realgar (As₄S₄)
functional: HSE06
calculated Eg (direct): 2.48 eV

BiMg₂BaSb (space group No. 156)
functional: r2SCAN
calculated Eg (direct): 1.46 eV

Bi₃LaSr₃ (space group No. 5)
functional: HSE06
calculated Eg (direct): 0.91 eV

MgHg3As16 (space group P1)
functional: HSE06
calculated Eg (direct): 1.18 eV

InGa2N3 (space group Imm2)
functional: HSE06
calculated Eg (direct): 1.86 eV

OsB₂ (space group No. 62)
functional: HSE06
calculated Eg (direct): 0.95 eV
D_calc: 12.92 g/cm3
lab value: OsB2 (orthorhombic, Pmmn): density 12.83 g/cm³ (theoretical density)

NaInSe2 (space group R-3m)
functional: HSE06
calculated Eg (direct): 2.12 eV
calculated Eg^SOC: 1.77 eV

VTiSrTl₅S₈ (space group No. 4)
functional: HSE06
calculated Eg (direct): 2.23 eV
calculated Eg^SOC: 2.17 eV

BaS₃ (space group No. 113)
functional: HSE06
calculated Eg (direct): 2.47 eV
calculated Eg^SOC: 2.45 eV
lab value: BaS3 (P-421m): optical gap 2.6 eV (give or take 0.1, at room temperature, from a Tauc plot of transmittance, on a polycrystalline film)

MoGaInO₆ (space group No. 150)
functional: HSE06
calculated Eg (direct): 3.39 eV

Se₃S (space group No. 152)
functional: HSEsol
calculated Eg (direct): 2.41 eV
D_calc: 4.19 g/cm3
energy above the convex hull of competing phases: 29 meV/atom

NbAlSr₄O₈ (space group No. 14)
functional: HSE06
calculated Eg (direct): 4.59 eV